Formula	Symmetry	Case	Functional	Remark	Result	measured
ScCdPt2In2	P-4m2, no. 115	-	r2SCAN	without LO-TO splitting	maximum zone-center phonon frequency (no LO-TO splitting) 222 cm-1	-
A15 V3Sn	Pm-3n, no. 223	+0.5% biaxial strain in the (001) plane	HSE06	-	lowest Γ-point phonon frequency excluding acoustic modes (imaginary reported as negative) 89.34 cm-1	-
Ga2Al4P3Bi3	P-4m2, no. 115	-	r2SCAN	doubtful: the gap is so narrow that the bands may be inverted	electron effective mass 0.06 mₑ	-
MgSc2Ir	P4/mmm, no. 123	on the lattice of MgSc2Ni	LDA	doubtful	Fermi velocity averaged over the Fermi surface 2.427 10⁵ m/s	-
Y2PtCu	P4/mmm, no. 123	-	r2SCAN	-	basal-plane ρ_e-ph at 300 K 21.48 μΩ-cm; c-axis ρ_e-ph at 300 K 16.79 μΩ-cm; e-ph coupling constant 0.588; electronic mean free path at T = 300 K 5.393 nm	-
rock-salt ScS	Fm-3m, no. 225	-2.25% uniaxial strain along [001]	M06-SX	-	theoretical E_g 0.0 eV	unstrained ScS (Fm-3m): band gap 0 eV (a metal, no gap)
KBaBO3	C2/m	-	SevenNet-0 (machine-learned potential)	-	incompressibility 57 GPa	-
chalcostibite CuSbS2	Pnma	-2.4% biaxial strain in the (100) plane	r2SCAN	-	theoretical E_g 0.9 eV	unstrained CuSbS2 (Pnma): band gap 1.4 eV (powder, diffuse reflectance)
MgHfIrTl	F-43m, no. 216	-	PET-OMAD-S (machine-learned potential)	-	volume 18 Å³ per atom	-
SnCl3Br	Pmn21	at 1.5 GPa	rVV10	-	lowest Γ-point phonon frequency excluding acoustic modes (imaginary reported as negative) 35.82 cm-1	-
α-Ti	P63/mmc, no. 194	-1.6% uniaxial strain along [1-100]	vdW-DF3-opt2	-	volume 17 Å³ per atom	unstrained Ti (P63/mmc): volume 17.66 Å³/atom (diffraction)
TaNb2Co6Ga3	Immm, no. 71	-	r2SCAN	-	formation energy from the elements -0.4 eV atom⁻¹	-
Cs2AsF5	I4mm, no. 107	-	LDA	-	electron effective mass 1.72 mₑ	-
La6Al3Zn2Cd	Cmmm, no. 65	-	r2SCAN	-	electronic DOS in a window of about ±0.4 eV centered on the Fermi energy 0.748 states/eV per atom; highest phonon frequency at q = 0 for the cell used in the calculation 228.3 cm-1; La2AlCd–La2AlZn mixing energy (P4/mmm endmembers as reference) 6.567 meV atom⁻¹	-
Hf3As4	I-43d, no. 220	-	HSE06	-	electronic DOS in a window of about ±0.4 eV centered on the Fermi energy 0.112 states/eV per atom	-
VInO2	R-3m, no. 166	-	HISS	without LO-TO splitting	maximum zone-center phonon frequency (no LO-TO splitting) 653 cm-1	-
NaInS2	P-3m1, no. 164	-	r2SCAN	-	theoretical direct band gap 2.703 eV	-
MgSe	Pmmn, no. 59	-	LDA	-	volume 27 Å³ per atom	-
In3GaSb4	P-43m, no. 215	-	PBEsol	-	empirical-model Hv 3.348 GPa; speed of sound (longitudinal, polycrystalline) 3.620 km s⁻¹; S-wave velocity of the polycrystalline material 1.979 km s⁻¹; Θ_D (elastic) 204.8 K	-
MgCu2SiS2Se2	Fmm2, no. 42	-	SevenNet-0 (machine-learned potential)	-	lowest Γ-point phonon frequency excluding acoustic modes (imaginary reported as negative) 65.09 cm-1	-
1T-PdSe2	P-3m1, no. 164	-	r2SCAN+D3(BJ)	-	electronic DOS in a window of about ±0.2 eV centered on the Fermi energy 0.378 states/eV per atom; Fermi velocity averaged over the Fermi surface 5.370 10⁵ m/s	-
BaTa2O6	P-31m, no. 162	+1.6% biaxial strain in the (0001) plane, other dimensions held	DD-r2SCANH	-	theoretical direct band gap 6.826 eV	unstrained BaTa2O6 (tetragonal, P4/mbm): band gap 3.8 eV
Pt8Cu2ZnHg	I4/mmm, no. 139	-	r2SCAN	-	electronic DOS in a window of about ±0.4 eV centered on the Fermi energy 0.879 states/eV per atom	-
Ca8Cd3Ag	P422, no. 89	-	PET-MAD-S 1.6 (machine-learned potential)	-	stiffness matrix element C44 12.28 GPa; Poisson's ratio (Hill) 0.292; speed of sound (longitudinal, polycrystalline) 3.655 km s⁻¹; S-wave velocity of the polycrystalline material 1.981 km s⁻¹; Θ_D (elastic) 204.9 K	-